Volume: calculated and measured

C4H9B5La2O15 (Cc)
- measured: 10.03 Å³/atom (293 K, diffraction)
- calculated, r2SCAN+rVV10: 9.82 Å³/atom

KGd(CO3)F2 (Fddd)
- measured: 13.38 Å³/atom (diffraction)
- calculated, r2SCAN: 13.31 Å³/atom

benitoite-type TlGe3TaO9
- measured: 15.50 Å³/atom (diffraction)
- calculated, r2SCAN: 15.66 Å³/atom
- calculated, r2SCAN+rVV10: 15.44 Å³/atom

C28H14S2 (P-1)
- measured: 10.58 Å³/atom (297 K, diffraction)
- calculated, HSE06+D3: 10.49 Å³/atom

C7H7Cl5Ru (P-1)
- measured: 13.83 Å³/atom (173 K, diffraction)
- calculated, r2SCAN+rVV10: 13.46 Å³/atom

rhombohedral SbI3 (R-3)
- measured: 42.20 Å³/atom (diffraction)
- calculated, PBE: 49.27 Å³/atom
- calculated, r2SCAN-L: 44.95 Å³/atom
- calculated, r2SCAN: 44.35 Å³/atom
- calculated, LDA: 38.92 Å³/atom
- calculated, PBE0: 50.36 Å³/atom
- calculated, PBEsol: 41.09 Å³/atom
- calculated, r2SCAN+D4: 42.25 Å³/atom
- calculated, HSE06: 49.26 Å³/atom

Na2CaVO(PO4)2 (Pnma)
- measured: 11.56 Å³/atom (diffraction)
- calculated, r2SCAN+U: 11.55 Å³/atom

AlH3 (Pnnm)
- measured: 9.52 Å³/atom (293 K, diffraction)
- calculated, r2SCAN: 9.47 Å³/atom
- calculated, SevenNet-0+D3(BJ) (machine-learned potential): 9.307 Å³/atom
- calculated, MACE-MPA-0 (machine-learned potential): 9.892 Å³/atom
- calculated, HSE06: 9.52 Å³/atom
- calculated, PET-OMat-S+D3(BJ) (machine-learned potential): 9.299 Å³/atom
- calculated, PBE: 9.817 Å³/atom
- calculated, PBEsol+D3(BJ): 9.544 Å³/atom
- calculated, PBEsol: 9.481 Å³/atom

K2Ca4Si8O21 (P-1)
- measured: 13.75 Å³/atom (298 K, diffraction)
- calculated, r2SCAN: 13.74 Å³/atom

Cs4U3Mo3O20 (P1)
- measured: 18.76 Å³/atom (diffraction)
- calculated, HSE06: 19.68 Å³/atom
- calculated, r2SCAN: 19.23 Å³/atom

Y3ReO8 (P21/c)
- measured: 12.09 Å³/atom (diffraction)
- calculated, r2SCAN: 12.06 Å³/atom

SrCaSi (Pnma)
- measured: 30.63 Å³/atom (diffraction)
- calculated, PBEsol: 29.32 Å³/atom
- calculated, PBE: 30.44 Å³/atom
- calculated, PET-MAD-S 1.6 (machine-learned potential): 30.24 Å³/atom
- calculated, LAK: 30.27 Å³/atom
- calculated, HSE06: 30.4 Å³/atom
- calculated, r2SCAN: 30.29 Å³/atom
- calculated, AFQMC on the volume (with the RPA's size correction): 30.24 Å³/atom
- calculated, LDA: 28.09 Å³/atom

Cs2HAsO4·2H2O (P21/c)
- measured: 14.18 Å³/atom (100 K, diffraction)
- calculated, r2SCAN+rVV10: 13.92 Å³/atom
- calculated, r2SCAN: 14.39 Å³/atom

TbNi2P2 (I4/mmm)
- measured: 14.01 Å³/atom (diffraction)
- calculated, r2SCAN: 13.95 Å³/atom
- calculated, SevenNet-0 (machine-learned potential): 14.15 Å³/atom
- calculated, PBEsol: 13.58 Å³/atom

C4H11BBrF4N (P21/m)
- measured: 9.54 Å³/atom (115 K, diffraction)
- calculated, r2SCAN+rVV10: 8.97 Å³/atom

Rb2In2Sb3 (P21/c)
- measured: 36.50 Å³/atom (293 K, diffraction)
- calculated, r2SCAN+rVV10: 36.6 Å³/atom